Simulation summary

At the r²SCAN+SOC level, the (11-20) surface of IrAg2CuAl4 in P3m1 (8.4 Å film) (remark: doubtful: the cells may differ in a second way, such as a distortion that only some of them made, so their differences needn't come from the stated change) shows an electronic density of states near the Fermi level (within about 0.2 eV) of 0.317 states/eV per atom.
According to MACE-MPA-0 (machine-learned potential), Er4Co4B3C in Fmmm, #69 has a V/N of 15.7 A^3/atom.
According to HSE03, cobalt diselenide (100) in C2/m, #12 (8.8 Å film) has a calculated E_gap of 0.00 eV. As measured, bulk CoSe2 (Pa-3) has a band gap of 0 eV (a metal, no gap).
According to PET-MAD-S 1.6 (machine-learned potential), SrAg2GeS4 (001) in I222, #23 (7.6 Å film) has a γ_surf of 0.35 J/m².
At the LDA (VWN) level, Ti3Si in Pm-3n, #223 shows an electronic density of states near the Fermi level (within about 0.4 eV) of 1.451 states/eV per atom.
According to r²SCAN, V substituting for Hf (next to 6 S) in a sheet of Hf2SnS5Se (1 in 6) has a total magnetization of the cell of 1 Bohr magnetons and a maximum local spin moment of 1.027 Bohr magnetons.
At the HSE level, a neutral B interstitial in MgHfPt14 in P4/mmm (32-atom cell) shows an electronic density of states near the Fermi level (within about 0.4 eV) of 0.688 states/eV per atom.
At the HSE level, Zr4GeC2As (11-20) in P-6m2, #187 (8.4 Å film) shows a calculated E_gap of 0.00 eV.
According to WC, LiCaSb (001) in Pnma, #62 (12.3 Å film) has a calculated E_gap of 1.10 eV.
At the rev-vdW-DF2 level, rhodium (0001) in R-3m, #166 (13.1 Å film) shows an E_vac − EF of 5.45 eV. Measurements on Rh (fcc, Fm-3m) find a work function of 4.98 eV (298 K).
According to optPBE-vdW, a neutral barium monovacancy in BaRh2Zn2 in I4/mmm, #139 (25-atom cell, from the pure elements) (remark: doubtful: it includes the strain energy of another functional's geometry) has an E_form of 3.13 eV.
At the r²SCAN+D3(BJ) level, SrCaGe (10-10) in P-62m, #189 (13.9 Å film) (remark: doubtful) shows an E_vac − EF of 2.22 eV.
At the vdW-DF level, yttrium orthoaluminate (010) in Pmc21, #26 (11.3 Å film) shows a calculated E_gap of 3.74 eV.
According to r²SCAN+D3(BJ), a 2D form of ordered SnTe0.25S1.75 in P3m1, #156 (2 layers) has a cleavage energy of 0.30 J/m².
At the PET-OMAD-S (machine-learned potential) level, Ag2Te2S in C2/m shows a V/N of 26.2 A^3/atom.
At the GGA-PBEsol level, ZrVO4F in C2/m (remark: doubtful) shows a hole effective mass (harmonic mean over directions) of 4.956 m₀.